| Formula | Space group | System | Theory | IP [eV] | observed |
|---|---|---|---|---|---|
| monoclinic La2Ti2O7(001) surface | - | - | r²SCAN | 6.7 | - |
| rock-salt MnTe | Fm-3m | (100) surface | r2SCAN+rVV10 | 4.6 | MnTe (P63mc): ionisation energy = 5 eV (film, UPS work function plus XPS valence-band maximum) |